DFT results

* cubic MgMn2S4 (No. 227), uniaxially strained by -1.5% along [110]: DFT (LDA) density 3.776 g/cm³, mean distance to the nearest neighbour 2.305 Å, shortest distance from Mg to its first shell of neighbours 2.362 Å, longest distance from Mg to its first shell of neighbours 2.366 Å, mean transverse strain 0.560 %
* orthorhombic PtPdSi2 (No. 31): DFT (LDA) density of states within about 0.2 eV of the Fermi level 0.227 states/eV per atom
* orthorhombic Ba2CaTi3O9 (No. 65), sheared by +1.2% between the [001] and [100] axes: DFT-PBEsol (remark: doubtful: the result may have an error that comes from the set-up or the analysis) mean electron mass 0.57 m_e
* tetragonal SrZnSn2O6 (No. 123): rigid-ion Morse (force field) elastic constant C44 73.22 GPa, Poisson's ratio (Hill average) 0.261, longitudinal speed of sound in a polycrystal 6.606 km/s, transverse speed of sound in a polycrystal 3.759 km/s, elastic Debye temperature 526.8 K
* trigonal ordered Sn0.375Si0.625 (No. 156): DFT (r2SCAN) density 4.074 g/cm³, mean distance to the nearest neighbour 2.490 Å, lattice constant a 4.132 Å, lattice constant c 13.69 Å, mean distance from the Sn site to its 4 nearest neighbours 2.575 Å
* trigonal Ge4Si5C3 (No. 156): r²SCAN+D3(BJ) calculated band gap 0.00 eV
* hexagonal WS2 (No. 194), -2.4% equibiaxial strain in (0001): PBE+D3(BJ) calculated band gap 0.94 eV; vs measured: WS2 (layered van der Waals crystal, P63/mmc): band gap = 1.4 eV (300 K, ionic liquid-gated ambipolar transistor transfer curves)
* Sb2Te3 (R-3m): PBE+D3(BJ) volume 31.4 Å³/atom; vs measured: volume = 31.97 Å³/atom (302 K, diffraction)
* hexagonal Y2NiMnO6 (No. 187): DFT-PBEsol largest spin moment on one atom 3.433 μB; vs measured: Y2NiMnO6 (P21/c): ordered moment = 3.12 μB (for Mn, 10 K, neutron powder diffraction)
* CuPt-ordered InGaAs2 (R3m): PET-OMat-S (machine-learned potential) volume 26.8 Å³/atom
* cubic TiTaFe2 (No. 225): SevenNet-l3i5 (machine-learned potential) shear modulus (Hill average) 45.61 GPa, Young's modulus (Hill average) 127.3 GPa, elastic constant C11 260.4 GPa, elastic constant C12 175.1 GPa, elastic constant C44 47.71 GPa, Poisson's ratio (Hill average) 0.396
* orthorhombic MnFePtNi (No. 47), +2.4% equibiaxial strain in (001): PET-OMat-S (machine-learned potential) energy relative to the unstrained cell 7.280 meV/atom, mean in-plane stress, positive in tension 2.461 GPa
* trigonal ZrTa5CN5 (No. 156): PET-MAD-S 1.6 (machine-learned potential) shear modulus (Hill average) 178.4 GPa, Young's modulus (Hill average) 434.9 GPa, elastic constant C11 501.0 GPa, elastic constant C12 181.5 GPa, elastic constant C13 94.70 GPa, elastic constant C33 574.7 GPa
* orthorhombic CrFeBP (No. 31): DFT-PBE lattice constant a 3.400 Å, lattice constant b 5.514 Å, lattice constant c 4.176 Å, density 6.346 g/cm³, mean distance to the nearest neighbour 2.141 Å
* rhombohedral ordered Cd0.2Hg0.2Zn0.6S (No. 160): SevenNet-0 (machine-learned potential) volume 22.7 Å³/atom
* orthorhombic Mn5NiP4 (No. 36): DFT-PBE largest spin moment on one atom 2.310 μB
* NaSbF6 (Fm-3m): DFT-PBEsol (remark: doubtful) hole mass (harmonic mean over directions) 5.106 m_e
* trigonal ordered CdS0.5Te0.5 (No. 156): DFT-PBEsol density 5.499 g/cm³, mean distance to the nearest neighbour 2.592 Å, lattice constant a 4.338 Å, lattice constant c 7.125 Å, mean distance from the Cd site to its 4 nearest neighbours 2.668 Å
* orthorhombic ordered W0.25Mo0.75Te2 (No. 25): DFT-PBE (remark: doubtful: it includes the strain energy of another functional's geometry) energy of formation -0.23 eV/atom
* trigonal In2PI (No. 156), 4.5 GPa: PBE+D3(BJ) volume 25.4 Å³/atom
* tetragonal ordered Hf0.25Zr0.5Ti0.25O2 (No. 82), uniaxial strain ∥ [110]: +2%, transverse dimensions constant: MACE-MPA-0 (machine-learned potential) energy relative to the unstrained cell 3.457 meV/atom, uniaxial stress, positive in tension 4.872 GPa
* rhombohedral NaY2FeO6 (No. 148), uniaxially strained by -1.5% along [0001]: PBEsol+U hole mass (harmonic mean over directions) 1.203 m_e, largest spin moment on one atom 3.046 μB
* In2GeSiO7 (Cm), +1.2% biaxial strain in the (001) plane: DFT-PBEsol (remark: doubtful) hole mass (harmonic mean over directions) 1.587 m_e
* Sn (Pm-3m): DFT (LDA) bulk modulus 57 GPa; vs measured: Sn (β-Sn (white), I41/amd): bulk modulus = 56.6 GPa (295 K)